Within r2SCAN meta-GGA, Mn2NiPt6 (Fmmm) is found to have an enthalpy of formation of -0.42 eV per atom.
V5Mo4Co (P4/mmm) was studied in r2SCAN meta-GGA, where its enthalpy of formation equals -0.11 eV per atom.
C5H3CuIN3S (P21/c) was studied in r²SCAN+rVV10, where its enthalpy of formation equals 0.13 eV per atom.
Within r2SCAN meta-GGA, SrTlIO6 (P312) is found to have an enthalpy of formation of -1.20 eV per atom.
Within r2SCAN meta-GGA, Sn2In3PdBa3 (P-62m) is found to have an enthalpy of formation of -0.63 eV per atom.
Ag2Ca (Fd-3m) was studied in r2SCAN meta-GGA, where its enthalpy of formation equals -0.25 eV per atom. When Ag2Ca (Imma) is measured, the formation enthalpy is -72 kJ/mol (by solution calorimetry).
FeNiNaF6 (P-31c) was studied in r²SCAN+U, where its enthalpy of formation equals -2.62 eV per atom.
Co9ZrY2 (R-3m) was studied in r2SCAN meta-GGA, where its enthalpy of formation equals -0.07 eV per atom.